Calculated properties

1. palmierite-type barium orthovanadate, +0.5% uniaxial strain along [1-100]: r²SCAN volume 16 Å³/atom; vs experimental value: unstrained Ba3V2O8 (R-3m): volume = 15.79 Å³/atom (diffraction)